With r2SCAN+SOC, we obtain for the neutral V$_{\mathrm{Zn}}$ defect (site 2 of 3) in Sr$_2$Zn$_4$Ga$_3$Ge in C222 (relative to the pure elements, supercell of 30 atoms) (remark: doubtful: it includes the strain energy of another functional's geometry) an energy of formation of 1.33 eV.
With DFT-PBEsol, we obtain for SrAu$_6$Ga$_4$ in P-6m2 an average DOS within approximately ±0.4 eV of the Fermi level of 0.337 states/eV per atom.
With mBJ, we obtain for C40 CrSi$_2$ in P6$_2$22 a calculated largest E$_g$ near the Fermi energy of 0.543 eV and a calculated E$_{LUMO}$ − E$_{HOMO}$ of 0.543 eV. In experiments on it, the band gap is 0.4 eV (hexagonal C40, quoted from earlier experiments).
Calculations on MnCoPt2Ni2 in P2/m with SevenNet-0 (machine-learned potential) yield a lowest ω$_{opt}$(Γ) (< 0 if imaginary) of 58.86 1/cm.